| crystal | symmetry | system | lab value | theory | atomic volume [Å^3/atom] |
|---|---|---|---|---|---|
| CuNbO4 | P21/c | - | - | DFT (r2SCAN) | 11.1 |
| Ra-Ag-Au compound RaAg2Au4 | P-1, #2 | - | - | DFT (r2SCAN) | 22.8 |
| PdPt2Au | P2/m | - | - | DFT (r2SCAN) | 15.7 |
| ruthenium silver germanide (Ru2AgGe) | Fm-3m, #225 | - | - | DFT (r2SCAN) | 14.4 |
| nickel germanide (Ni3Ge2) | P-6m2, #187 | without spin polarization | - | DFT (r2SCAN) | 12.8 |
| zinc manganese tungsten sulfide (Zn2MnWS6) | P3, #143 | - | - | r2SCAN+rVV10 | 19.8 |
| HfRu2Se6 | Pnnm | - | - | r2SCAN+rVV10 | 20.8 |
| ZnGaSi2P4 | P21/m, #11 | - | - | r2SCAN+rVV10 | 19.5 |
| Pd-Pt-Cu-Hg compound Pd2PtCuHg2 | P3m1, #156 | - | - | DFT (r2SCAN) | 16.2 |
| B2O3 | Cc | - | B2O3 (P3121): volume = 9.05 Å³/atom (diffraction) | r2SCAN0 | 7.0 |
| CsGaPo2 | C2/c, #15 | - | - | r2SCAN+rVV10 | 41.9 |
| molybdenum monoxide | R-3m, #166 | - | - | DFT (r2SCAN) | 13.0 |
| silver platinum selenide (Ag4PtSe3) | P63/mmc, #194 | - | - | r2SCAN+rVV10 | 18.8 |
| layered LiMoO2 | R-3m, #166 | - | - | r2SCANh | 8.8 |
| In4C4PH12ClF12 | R3m, #160 | - | - | DFT (r2SCAN) | 11.0 |
| yttrium gallium oxide (Y3GaO6) | P-1, #2 | - | - | r2SCAN+U | 13.1 |
| CuGaGeP3 | P-1 | - | - | r2SCAN+rVV10 | 18.7 |
| Ti2WO7 | Cmmm | - | - | r2SCAN+rVV10 | 13.1 |
| Hf2WO7 | P21 | - | - | r2SCAN+rVV10 | 11.8 |
| copper tin arsenide (CuSn3As5) | P1, #1 | without spin polarization | - | r2SCAN+rVV10 | 25.8 |
| zirconium manganese telluride (Zr6MnTe2) | P-62m, #189 | - | - | DFT (r2SCAN) | 21.6 |
| barium iron chromium oxide (Ba2FeCrO5) | Cm, #8 | - | - | r2SCAN+U | 15.6 |
| rock-salt GaN | Fm-3m | - | GaN (P63mc): volume = 11.52 Å³/atom (diffraction) | DFT (r2SCAN) | 9.4 |
| indium gallium sulfide (InGaS) | P31m, #157 | - | - | r2SCAN+rVV10 | 21.9 |
| indium silicide (InSi6) | P-3m1, #164 | - | - | DFT (r2SCAN) | 21.3 |
| hafnium germanide (Hf6Ge) | P1, #1 | - | - | DFT (r2SCAN) | 21.1 |
| Mn3Te2Cl4 | Pnnm, #58 | - | - | r2SCAN+rVV10 | 24.2 |
| calcium zinc oxide (Ca5ZnO6) | C2/m, #12 | - | - | DFT (r2SCAN) | 13.1 |
| copper tin oxide (Cu2SnO5) | Cmcm, #63 | - | - | r2SCAN+rVV10 | 11.5 |
| CsMn2SbBr2 | P-1, #2 | - | - | DFT (r2SCAN) | 35.0 |
| Ca3MoO5 | P-1 | - | - | DFT (r2SCAN) | 13.6 |
| CaCuZnMnSe4 | P3m1, #156 | - | - | DFT (r2SCAN) | 22.9 |